Within rev-vdW-DF2, Re4SeTe7 (space group P3m1) (remark: doubtful) is found to have an energy of formation of 0.19 eV per atom.

Ca2ClSb (space group P3m1, no. 156) was studied in r2SCAN (remark: doubtful: it includes the strain energy of another functional's geometry), where its energy of formation equals -1.69 eV per atom.

FO2Sb (space group P42/mmc, no. 131) was studied in SevenNet-0 (machine-learned potential), where its energy of formation equals -1.41 eV per atom.

Rb4RuS4 (space group P-43m, no. 215) was studied in PET-OMat-S (machine-learned potential), where its energy of formation equals -0.73 eV per atom.

scheelite-type hafnium silicate (space group I41/a, no. 88) was studied in PW91 (remark: doubtful: it includes the strain energy of another functional's geometry), where its energy of formation equals -3.21 eV per atom. When HfSiO4 (I41/amd) is measured, the formation enthalpy is -2050 kJ/mol (powder, 298 K, drop solution calorimetry).

rhombohedral BiAlO3 (space group R3c) was studied in PBE (remark: doubtful: it includes the strain energy of another functional's geometry), where its energy of formation equals -2.03 eV per atom.

Within PET-OMAD-S (machine-learned potential), palladium monosilicide (space group I4/mcm, no. 140) is found to have an energy of formation of -0.42 eV per atom. Measurements on PdSi (Pnma) find a formation enthalpy of -54 kJ/mol.

CsHfI6Rb (space group F-43m, no. 216) was studied in r2SCAN (remark: doubtful: it includes the strain energy of another functional's geometry), where its energy of formation equals -1.60 eV per atom.

hexagonal Mg2Ni (space group P6222, no. 180) was studied in PBE (remark: doubtful: it includes the strain energy of another functional's geometry), where its energy of formation equals -0.16 eV per atom. Experiment gives it a formation enthalpy of -51.9 kJ/mol.

ordered Hf0.25Ti0.75O2 (space group Pm, no. 6) was studied in r2SCAN, where its energy of formation equals -3.34 eV per atom.

Within PBEsol, Al2AsIn2P3 (space group Pmm2, no. 25) is found to have an energy of formation of -0.36 eV per atom.

Within PBEsol, Al4MgN6Zr (space group Cm, no. 8) is found to have an energy of formation of -1.43 eV per atom.

Within WC, NbTi (space group Pmmn, no. 59) is found to have an energy of formation of 0.10 eV per atom.

ordered Ge0.375Si0.625 (space group R3m, no. 160) was studied in r2SCAN, where its energy of formation equals 0.01 eV per atom.

Within MACE-MPA-0 (machine-learned potential), Ba2CuLa2O6 (space group I4/mmm, no. 139) is found to have an energy of formation of -2.63 eV per atom.

Within PBE, Ta3NiSi4 (space group Pm) (remark: doubtful: it includes the strain energy of another functional's geometry) is found to have an energy of formation of -0.32 eV per atom.

Within WC, half-Heusler AuLuSn is found to have an energy of formation of -0.85 eV per atom.

AlBInN3 (space group P3m1, no. 156) was studied in PBE (remark: doubtful: it includes the strain energy of another functional's geometry), where its energy of formation equals -0.28 eV per atom.

Within PBE, AlIn2N3 (space group Cmc21, no. 36) (remark: doubtful: it includes the strain energy of another functional's geometry) is found to have an energy of formation of -0.50 eV per atom.

Within PET-OMat-S+D3(BJ) (machine-learned potential), Cl2I2Nb (space group Immm, no. 71) is found to have an energy of formation of -1.18 eV per atom.

Within PBE, IrRu (space group P-6m2, no. 187) is found to have an energy of formation of -0.02 eV per atom.

ordered Mg0.5Zn0.5O (space group P3m1, no. 156) was studied in r2SCAN, where its energy of formation equals -2.25 eV per atom.

ordered Ga0.5Al0.5Sb (space group Cm, no. 8) was studied in r²SCAN+D4 (remark: doubtful: it includes the strain energy of another functional's geometry), where its energy of formation equals -0.21 eV per atom.

hexagonal Na3Sb (space group P63/mmc) was studied in LDA, where its energy of formation equals -0.48 eV per atom. Experimentally, it has a formation enthalpy of -197.5 kJ/mol (298 K).